First-principles data

LDA+U run on ScCr₂AlO₆ [R3] finished: largest local spin magnetic moment μ_spin = 2.854 μB
r2SCAN+rVV10 run on Ni₄B₄ClF₁₉ [C2] (remark: not the ground state) finished: largest local spin magnetic moment μ_spin = 1.768 μB
DFT (LDA) run on Rb₂NiCl₅(100) slab [I4mm], 17.6 Å film finished: largest local spin magnetic moment μ_spin = 0.639 μB
HISS run on Ba2CrO3F [P4/nmm], (100) surface, 5.9 Å film finished: largest local spin magnetic moment μ_spin = 2.531 μB
AM05 run on MnAuCuAl [F4̄3m] finished: largest local spin magnetic moment μ_spin = 3.641 μB
vdW-DF run on K2CuNiF6 [I4/mmm] finished: largest local spin magnetic moment μ_spin = 1.380 μB
hybrid DFT (HSE06) run on BaYbLuNiO₅ [Imm2] (remark: 4f moments left out) finished: largest local spin magnetic moment μ_spin = 1.702 μB, mixing energy relative to BaYb₂NiO₅ and BaLu₂NiO₅ in the Immm structure = 0.111 meV atom⁻¹
DFT (r2SCAN) run on CsClF₂ [C2/m], Clᵢ×, 32-atom cell (remark: doubtful) finished: largest local spin magnetic moment μ_spin = 0.540 μB
N12 run on Cs₂RbFeF₆ [Fm3̄m] finished: largest local spin magnetic moment μ_spin = 4.064 μB
DFT-PBEsol run on Mg₄Ac₈Ni₄O₂₃N [P4mm] finished: largest local spin magnetic moment μ_spin = 0.508 μB
DFT (r2SCAN) run on Rb₂MgCdF₆ [P4/mmm], V_Cd×, 40-atom cell finished: largest local spin magnetic moment μ_spin = 0.240 μB
hybrid DFT (HSE06) run on LaCrO3 [R-3c] (remark: not the ground state) finished: largest local spin magnetic moment μ_spin = 2.807 μB [lab value: LaCrO3 (Pnma): ordered moment 2.8 μB (powder, for Cr, neutron diffraction)]
DFT-PBEsol run on ZnMn3O7 [R-3] (remark: not the ground state) finished: largest local spin magnetic moment μ_spin = 2.524 μB
r2SCAN+rVV10 run on Cs₂NaCrF₆(110) slab [Fm3̄m], 6.1 Å film finished: largest local spin magnetic moment μ_spin = 2.504 μB
r2SCANh run on akimotoite (MgSiO₃), Re_Mg, 1 in 14 (remark: doubtful: differences from other cells or methods may come from unequal k-meshes, smearings or other settings) finished: largest local spin magnetic moment μ_spin = 0.605 μB
r2SCAN+rVV10 run on Mn3Fe4 [I4/mmm], (101) surface, 8.2 Å film (remark: doubtful: the cells may differ in a second way, such as a distortion that only some of them made, so their differences needn't come from the stated change) finished: largest local spin magnetic moment μ_spin = 4.080 μB
TM run on MgZnV2O6 [Amm2] finished: largest local spin magnetic moment μ_spin = 0.995 μB, mixing energy relative to MgVO₃ and ZnVO₃ in the Cmcm structure = -0.428 meV atom⁻¹
DFT (r2SCAN) run on RbIrPoO₆ [P312] finished: largest local spin magnetic moment μ_spin = 0.994 μB
DFT-PBEsol run on Ca₂VO₄, (010)-cut slab, about 14 Å thick (on the ordered crystal's own axes) finished: largest local spin magnetic moment μ_spin = 0.815 μB
hybrid DFT (HSE06) run on MnTa₂S₄Se₂ [P3m1], substitutional vanadium impurity at the tantalum site (site 1 of 2), 1 in 8 (remark: not the ground state) finished: largest local spin magnetic moment μ_spin = 3.740 μB
DFT (r2SCAN) run on Rh2O3(II)-type Fe2O3 [Pbcn] finished: largest local spin magnetic moment μ_spin = 4.075 μB [lab value: Fe2O3 (α, corundum, R-3c): ordered moment 5 μB (for Fe, approximate, neutron diffraction)]
hybrid DFT (HSE06) run on KMnF₃ [Pnma] (remark: not the ground state) finished: largest local spin magnetic moment μ_spin = 4.471 μB [lab value: ordered moment 4.8 μB (for Mn, 10 K, neutron powder diffraction)]
hybrid DFT (HSE06) run on Mn3Cu3Se8 [R-3m] finished: largest local spin magnetic moment μ_spin = 3.969 μB
r2SCAN+rVV10 run on NiV₂F₁₂ [P1̄] finished: largest local spin magnetic moment μ_spin = 1.754 μB
DFT (r2SCAN) run on VPO₄F [C2/c] finished: largest local spin magnetic moment μ_spin = 1.009 μB
DFT (r2SCAN) run on BaCrS₂ [P4/nmm] finished: largest local spin magnetic moment μ_spin = 3.383 μB
HSE06+D3(BJ) run on Ta₂WVS₈ [P3m1], Vac_Ta× (site 2 of 2), 36-atom cell finished: largest local spin magnetic moment μ_spin = 1.208 μB
r2SCAN+rVV10 run on BaV₃O₈ [P2₁/m] finished: largest local spin magnetic moment μ_spin = 0.702 μB
r2SCAN+rVV10 run on PbZrO3 [Imma], Ga substituting for Pb, 1 in 8 (remark: doubtful: differences from other cells or methods may come from unequal k-meshes, smearings or other settings) finished: largest local spin magnetic moment μ_spin = 0.168 μB
DFT (r2SCAN) run on CsFeI₄ [P2₁/c] (remark: not the ground state) finished: largest local spin magnetic moment μ_spin = 3.775 μB
DFT-PBEsol run on Li₃SbNi₂O₆(010) slab [C2/m], 8.9 Å film finished: largest local spin magnetic moment μ_spin = 1.550 μB
DFT (r2SCAN) run on YMoO₃(100) slab [Pnma], 8.8 Å film (remark: not the ground state) finished: largest local spin magnetic moment μ_spin = 1.846 μB